{"formula": "Au6GaAlH12", "sg": "R-3m, #166", "xc": "SevenNet-l3i5 (machine-learned potential)", "remark": "without LO-TO splitting", "top zone-centre optical mode [cm^-1]": 1535}
{"formula": "B2AsSb", "sg": "P-4m2, #115", "xc": "DFT-PBE", "remark": "without LO-TO splitting", "top zone-centre optical mode [cm^-1]": 659}
{"formula": "ilmenite-type LiTaO3", "sg": "R-3, #148", "xc": "SevenNet-0+D3(BJ) (machine-learned potential)", "remark": "without LO-TO splitting", "top zone-centre optical mode [cm^-1]": 762}
{"formula": "S", "sg": "P3_221, #154", "case": "under uniaxial strain of -3% in the [1-100] direction", "xc": "PBE+D3(BJ)", "remark": "without LO-TO splitting", "top zone-centre optical mode [cm^-1]": 458, "measured": "unstrained S (orthorhombic (rhombic), Fddd): highest zone-centre phonon 473 cm⁻¹ (polycrystal, 300 K, Raman-active Ag internal mode, Raman scattering)"}
{"formula": "Ga4PAs3", "sg": "Amm2", "case": "+3% biaxial strain in the (001) plane", "xc": "DFT-r2SCAN", "remark": "without LO-TO splitting", "top zone-centre optical mode [cm^-1]": 328}
{"formula": "InBNAs", "sg": "P-6m2", "xc": "PET-MAD-S 1.6+D3(BJ) (machine-learned potential)", "remark": "without LO-TO splitting", "top zone-centre optical mode [cm^-1]": 731}
{"formula": "Y2AlInN4", "sg": "Cm, #8", "xc": "PET-OMAD-S+D3(BJ) (machine-learned potential)", "remark": "without LO-TO splitting", "top zone-centre optical mode [cm^-1]": 645}
{"formula": "CdZnO2", "sg": "P-4m2, #115", "case": "(001) plane strained biaxially by -1.2%", "xc": "DFT-PBEsol", "remark": "without LO-TO splitting", "top zone-centre optical mode [cm^-1]": 505}
{"formula": "TaNb3N4", "sg": "P-6m2, #187", "xc": "PET-MAD-S 1.6 (machine-learned potential)", "remark": "without LO-TO splitting", "top zone-centre optical mode [cm^-1]": 668}
{"formula": "SnGe5N8", "sg": "R-3m, #166", "xc": "MACE-MPA-0 (machine-learned potential)", "remark": "without LO-TO splitting", "top zone-centre optical mode [cm^-1]": 727}
{"formula": "LaOF", "sg": "R-3m, #166", "case": "constrained to the YOF lattice", "xc": "PET-OMat-S (machine-learned potential)", "remark": "without LO-TO splitting", "top zone-centre optical mode [cm^-1]": 528}
{"formula": "alpha-GeTe", "sg": "R3m, #160", "case": "under biaxial strain of +3% in the (0001) plane, other dimensions fixed", "xc": "DFT-PBEsol", "remark": "without LO-TO splitting", "top zone-centre optical mode [cm^-1]": 116, "measured": "unstrained GeTe (rhombohedral ferroelectric, R3m): highest zone-centre phonon 127 cm⁻¹ (Raman scattering)"}
{"formula": "cubic BAs", "sg": "F-43m", "case": "+1% biaxial strain in the (001) plane, other dimensions held", "xc": "DFT-PBE", "remark": "without LO-TO splitting", "top zone-centre optical mode [cm^-1]": 666, "measured": "unstrained BAs (zinc blende, F-43m): highest zone-centre phonon 697.7 cm⁻¹ (single crystal, Raman spectroscopy)"}
{"formula": "Zn2SeTe", "sg": "P3m1", "case": "+3% shear strain between [1-100] and [0001]", "xc": "MACE-MPA-0 (machine-learned potential)", "remark": "without LO-TO splitting", "top zone-centre optical mode [cm^-1]": 190}
{"formula": "Pt3NiGeSi3", "sg": "Pm, #6", "xc": "SevenNet-l3i5 (machine-learned potential)", "remark": "without LO-TO splitting", "top zone-centre optical mode [cm^-1]": 391}
{"formula": "AgGaTe2", "sg": "I-42d, #122", "xc": "DFT-PBE", "remark": "without LO-TO splitting", "top zone-centre optical mode [cm^-1]": 194}